Computed values

Within LAK, AgTe in Pnma (remark: it relaxed far from the starting structure) is found to have an a-axis lattice constant of 21.250 Å, a unit-cell parameter b of 9.079 Å and a c lattice constant of 5.028 Å. Measurements on it find a = 20.1, b = 8.882, c = 4.614 Å (diffraction, on the paper's own axes).